Within PBEsol+D3, rhombohedral ordered GaP0.5As0.25Sb0.25 (space group R3m, #160) is found to have an E_form of -0.26 eV atom⁻¹.
trigonal TiSi2C2Sn (space group P3m1, #156) was studied in DFT (PBEsol), where its total magnetic moment per atom equals 0.05 μ_B/atom.
Within DFT (PBE), orthorhombic HfNb2O6 (space group C222, #21) is found to have a D(E) averaged from about 0.2 eV below to about 0.2 eV above E_F of 0.611 states/eV per atom.
Rb6BiAs (space group P4/mmm) (at 1.5 GPa) was studied in PBE+D3, where its average electron effective mass equals 0.10 m_0.
Within GFN1-xTB (tight binding), 6H-silicon carbide is found to have a directionally averaged hole effective mass (harmonic mean) of 0.888 m_0. Experiment gives it a hole mass of 1 m_e (6H, single overall value).
Within DFT (r2SCAN), orthorhombic CuCr2Mn2O8 (space group Cmce, #64) is found to have a total magnetic moment per atom of 0.91 μ_B/atom.
Within HSEsol, rutile SnO2 (space group P42/mnm) is found to have a theoretical E_g of 2.67 eV. Measurements on it find a band gap of 3.6 eV (300 K, optical).
Within HSE06@PBE, rhombohedral InGaO3 (space group R3c, #161) (ε_biax = +3% in the (11-20) plane, all other strains zero) is found to have a theoretical E_g of 2.46 eV. Measurements on unstrained InGaO3 (β-Ga2O3 type, C2/m) find a band gap of 3.3 eV (approximate).
Within r²SCAN+D3(BJ), monoclinic germanium tetrabromide (GeBr4) (space group P2_1/c, #14) is found to have a volume of 34.2 Å^3/atom. Experiment gives GeBr4 (P21/c) a volume of 34.68 Å³/atom (93 K, diffraction).
trigonal Hg3S2Se (space group P-3m1, #164) (using the Pb3S2Se cell parameters) was studied in DFT (LDA), where its D(E) averaged from about 0.2 eV below to about 0.2 eV above E_F equals 0.542 states/eV per atom.
Within DFT (PBEsol), trigonal HgZn2SeTe2 (space group P3m1, #156) ((10-10) plane strained biaxially by +4.5%) is found to have a strain energy of 27.42 meV atom⁻¹ and an average in-plane normal stress (+ tensile, − compressive) of 3.401 GPa.
AgMg2InSe4 (space group Cm) was studied in DFT (PBE) (remark: doubtful: the gap is so narrow that the bands may be inverted), where its average electron effective mass equals 0.09 m_0.
Within MACE-MPA-0 (machine-learned potential), BiNbSe4 (space group Cmmm) is found to have a volume of 28.7 Å^3/atom.
orthorhombic ordered Ge0.875Si0.125 (space group Pmn2_1, #31) was studied in PET-OMAD-S (machine-learned potential), where its E_form equals 0.01 eV atom⁻¹.
Within rigid-ion Morse (force field), orthorhombic ordered Ba0.5Sr0.5ZrO3 (space group Pmm2, #25) (remark: doubtful) is found to have a B_0 of 181 GPa.
Within DFT (PBEsol), Pb9Si2C5 (space group Pm) is found to have a D(E) averaged from about 0.4 eV below to about 0.4 eV above E_F of 0.400 states/eV per atom.
Within hybrid DFT (HSE06), monoclinic Mn2AsCl (space group Cm, #8) (using the Mn2PCl cell parameters) is found to have a theoretical E_g of 0.00 eV.
Within PBE0, rhombohedral ZnTlScO4 (space group R3m, #160) is found to have a theoretical E_g of 2.84 eV.
Within DFT (r2SCAN), Cu3AsS4 (space group Pmn21) (+0.8% biaxial strain in the (001) plane) is found to have a distance from S to its farthest first-shell neighbor of 2.317 Å and a relative change in the (001) interplanar spacing of -0.415 %.
trigonal ordered Cd0.5Hg0.25Zn0.25S (space group P3m1, #156) (P3m1 ordered phase, 10% dissimilar pairs) was studied in PET-OMat-S (machine-learned potential), where its E_form equals -0.53 eV atom⁻¹.
TiReS2Se2 (space group P-6m2) (-2.25% biaxial strain in the (0001) plane, other dimensions held) was studied in PBE+D3(BJ), where its D(E) averaged from about 0.2 eV below to about 0.2 eV above E_F equals 0.805 states/eV per atom, its spin polarisation in the vicinity of the Fermi level equals 10.87 %, its strain energy equals 8.469 meV atom⁻¹ and its average in-plane normal stress (+ tensile, − compressive) equals -2.912 GPa.
Within SevenNet-l3i5 (machine-learned potential), hexagonal VSiC2 (space group P6_3mc, #186) is found to have a volume of 10.8 Å^3/atom.
InAlPSb (space group Pmm2) was studied in PET-OMat-S (machine-learned potential), where its arithmetic mean of the Voigt and Reuss shear moduli equals 27.36 GPa and its Hill Young's modulus E_H equals 69.97 GPa.
A two-dimensional crystal of tin monoxide (SnO) (strained +1% along both in-plane axes) was studied in DFT (LDA), where its E_vac − E_CBM equals 2.81 eV.
Within DFT (r2SCAN), MgZn2O3 (space group P3m1) (+1.5% biaxial strain in the (0001) plane) is found to have a theoretical direct band gap of 1.697 eV. When MgZn2O3 (alloy, P63mc) is measured, the band gap is 3.99 eV (film, optical transmission).
trigonal ordered SnZnS1.5Se0.5 (space group P3m1, #156) was studied in DFT (LDA) (remark: without LO-TO splitting), where its maximum zone-center phonon frequency (no LO-TO splitting) equals 341 cm^-1.
Within HSE06@PBE, tetragonal SnCdO2 (space group P4mm, #99) (using the SnZnO2 cell parameters) is found to have a theoretical E_g of 1.03 eV.
Within PBE+D3(BJ), trigonal ordered Hg0.5Zn0.5S (space group P3m1, #156) ((10-10) plane strained biaxially by +1%) is found to have a theoretical direct band gap of 0.507 eV.
trigonal NiPd (space group P-3m1, #164) was studied in MEAM (force field), where its volume equals 13.1 Å^3/atom.
monoclinic HfSn3O8 (space group C2/m, #12) ((001) plane strained biaxially by +0.8%) was studied in DFT (PBEsol), where its volume equals 12.3 Å^3/atom.
trigonal Pt3TeSe5 (space group P31m, #157) (ε_[11-20] = -3%, uniaxial) was studied in rev-vdW-DF2, where its mean ε_trans equals 1.350 %.
Within DFT (PBE), cubic MoCoSi (space group F-43m, #216) (remark: without LO-TO splitting) is found to have a maximum zone-center phonon frequency (no LO-TO splitting) of 318 cm^-1.